Simulation summary

Crystal; Space group; System; Method; Remark; Result; expt.
Ge1 Si1 Ti1; Fdd2, No. 43; -; optB88-vdW; -; DOS near EF (about ±0.2 eV) 0.370 states/eV per atom; -
Ac4 Ge2 Hg1 Li1; R-3m, No. 166; -; PET-MAD-S 1.6 (machine-learned potential); -; "arithmetic mean of the Voigt and Reuss shear moduli 7.60 GPa; Hill Young's modulus EH 21.55 GPa; elastic stiffness coefficient c11 65.08 GPa; elastic stiffness coefficient c12 38.97 GPa; elastic stiffness coefficient c13 34.16 GPa; elastic stiffness coefficient c33 53.81 GPa"; -
diarsenic tritelluride; C2/m, No. 12; uniaxially strained by +0.8% along [100]; DFT-LDA; -; calculated bandgap 0.19 eV; unstrained As2Te3 (alpha, monoclinic, C2/m): band gap = 0.46 eV
Ge1 Si3; Cmcm, No. 63; -; r2SCAN meta-GGA; -; calculated bandgap 0.65 eV; -
Mg3 Se1 Te2; I-4m2, No. 119; -; MACE-MPA-0 (machine-learned potential); -; bulk modulus 40 GPa; -
Hf1 Si4 Ti2 W1; Pm, No. 6; -; DFT (PBEsol); -; DOS near EF (about ±0.2 eV) 0.563 states/eV per atom; -
palladium; -; -; MACE-MPA-0 (machine-learned potential); -; average volume per atom 15.5 A^3/atom; volume = 14.71 Å³/atom (diffraction)
Ag1 Cu4 Pt1; Pm, No. 6; biaxial ε∥ = +1%, (001) plane; DFT (PBEsol); -; calculated bandgap 0.00 eV; -
Hf1 O8 Si2 Zr1; I-4m2, No. 119; -; GLLB-SC; -; calculated direct band gap 8.670 eV; -
Au2 Mn1 S4 Sn1; I-42m, No. 121; -; MACE-MPA-0 (machine-learned potential); -; ΔEf -0.22 eV atom⁻¹; -
Ge3 Si1; C2/m, No. 12; -; r2SCAN meta-GGA; -; lowest optical phonon frequency at Γ (imaginary shown as negative) 92.34 cm⁻¹; -
wurtzite gallium monoarsenide; P6_3mc, No. 186; -; DFT (PBE); -; bulk modulus 61 GPa; GaAs (F-43m): bulk modulus = 74.7 GPa
nickel; -; -; EAM (force field); -; "arithmetic mean of the Voigt and Reuss shear moduli 85.47 GPa; Hill Young's modulus EH 221.3 GPa; elastic stiffness coefficient c11 244.4 GPa; elastic stiffness coefficient c12 147.2 GPa; elastic stiffness coefficient c44 124.7 GPa"; shear modulus = 76 GPa (fcc), Young's modulus = 207 GPa (bulk), C11 = 248.1 GPa (fcc, 298 K), C12 = 147 GPa (single crystal, bulk value, ultrasonic), C44 = 122 GPa (fcc, single crystal)
N5 Ti4 Zr1; Immm, No. 71; biaxial ε∥ = -1%, (001) plane; GFN1-xTB (tight binding); -; "E(ε) − E(0) 2.185 meV atom⁻¹; average in-plane stress (tensile positive) -4.574 GPa"; -
Pt1 S4 Ti1; P2/m, No. 10; -; DFT (PBE); doubtful: the gap is so narrow that the bands may be inverted; CBM effective mass 0.38 m₀; -
rutile germanium(IV) oxide; -; -; DFT (PBE); doubtful; "mean electronic dielectric constant ε∞ 4.560; mean long-wavelength refractive index 2.135"; electronic permittivity = 4.4 (along c), refractive index = 2.05 (tetragonal, rutile)
PbSn3O4; Cm; at 0.5 GPa; rev-vdW-DF2; -; "maximum first-shell Sn–neighbour separation r_max 2.473 angstrom; relative volume change -1.789 %"; -
N2 Nb1 Zr1; P3m1, No. 156; sheared by +2.25% between the [0001] and [1-100] axes; DFT (PBE); -; "DOS near EF (about ±0.2 eV) 0.709 states/eV per atom; mean Fermi velocity ⟨vF⟩ 2.876 10⁵ m/s"; -
CoCrCl6; -; sheet, +1% uniaxial strain along a shortest lattice vector; DFT (PBEsol); -; "nearest-neighbor distance averaged over all atoms 2.242 angstrom; thickness between the outermost atoms 2.574 angstrom; shortest center-to-vertex distance in the Cl coordination polyhedron 2.230 angstrom; maximum first-shell Cl–neighbour separation r_max 2.319 angstrom; in-plane lateral strain -0.254 %"; -
CrMnPGe; P3m1; -; PET-OMat-S (machine-learned potential); not the ground state; "arithmetic mean of the Voigt and Reuss shear moduli 81.04 GPa; Hill Young's modulus EH 196.4 GPa; elastic stiffness coefficient c11 172.8 GPa; elastic stiffness coefficient c12 71.09 GPa; elastic stiffness coefficient c13 84.96 GPa; elastic stiffness coefficient c33 199.3 GPa"; -
FeCoPtNi; Pmm2; +1.6% uniaxial strain along [010], other dimensions held; vdW-DF-C09; -; total magnetic moment per atom 1.37 μ_B/atom; unstrained Fe0.25Co0.25Ni0.25Pt0.25 (alloy, Fm-3m): saturation moment per atom = 1.456 μB (50 K, isothermal magnetization curve)
N5 Ti3 Zr2; I4/mmm, No. 139; biaxial ε∥ = +1.5%, (001) plane; RPBE; -; "DOS near EF (about ±0.2 eV) 0.470 states/eV per atom; E(ε) − E(0) 7.885 meV atom⁻¹; average in-plane stress (tensile positive) 7.542 GPa"; -
Ag1 Pt2 Zn1; P4/mmm, No. 123; -; PET-OMAD-S (machine-learned potential); -; "arithmetic mean of the Voigt and Reuss shear moduli 50.98 GPa; Hill Young's modulus EH 139.6 GPa; elastic stiffness coefficient c11 272.9 GPa; elastic stiffness coefficient c12 106.1 GPa; elastic stiffness coefficient c13 160.8 GPa; elastic stiffness coefficient c33 202.7 GPa"; -
Mn3 Pt2 W3; P-6m2, No. 187; +3% biaxial strain in (11-20), no Poisson relaxation; LAK; -; DOS near EF (about ±0.2 eV) 0.824 states/eV per atom; -
magnesium monosulfide; Fm-3m, No. 225; at the lattice parameters of MgSe; DFT (PBE); -; "Poisson's ratio νH in the Hill approximation 0.186; longitudinal sound velocity vl (polycrystalline) 5.802 km/s; transverse sound velocity vt of the polycrystalline aggregate 3.603 km/s; θD from the mean sound velocity 429.4 K"; -
Mo1 Te4 W1; P-3m1, No. 164; -; rev-vdW-DF2; -; calculated direct band gap 0.885 eV; -
Ge3 Sn1 Te4; R3m, No. 160; -; DFT (PBEsol); -; "cell parameter a 8.479 angstrom; c 10.71 angstrom; density 6.329 g/cm³; nearest-neighbor distance averaged over all atoms 2.868 angstrom"; -
rutile TiO2; P42/mnm; +1% biaxial strain in the (001) plane, other dimensions held; r2SCAN meta-GGA; -; "E(ε) − E(0) 3.065 meV atom⁻¹; average in-plane stress (tensile positive) 4.584 GPa"; -
B2 RuAl; Pm-3m; -0.8% uniaxial strain along [001]; PET-MAD-S 1.6 (machine-learned potential); -; "E(ε) − E(0) 0.617 meV atom⁻¹; applied uniaxial stress (σ > 0 for tension) -1.885 GPa"; -
marcasite FeS2; Pnnm; -1% biaxial strain in the (001) plane; r2SCAN meta-GGA; without LO-TO splitting; maximum zone-center phonon frequency (no LO-TO splitting) 471 cm⁻¹; unstrained FeS2 (Pnnm): highest zone-centre phonon = 455 cm⁻¹ (Raman scattering)
Ca1 O6 Sr1 Ti2; Cmcm, No. 63; -2.25% biaxial strain in (010), no Poisson relaxation; rigid-ion Morse (force field); -; "E(ε) − E(0) 15.09 meV atom⁻¹; average in-plane stress (tensile positive) -9.716 GPa"; -
antiperovskite Mn3GaC; -; NSP calculation; DFT (PBEsol); -; average volume per atom 10.6 A^3/atom; Mn3GaC (Pm-3m): volume = 11.83 Å³/atom (diffraction)